DFT results

[PET-OMAD-S (machine-learned potential)] diamond cubic Si [Fd-3m], at 2 GPa: cell volume per atom = 20 Å³ per atom; vs experiment: Si (Fd-3m) at ambient pressure: volume 20.02 Å³/atom (298 K, diffraction)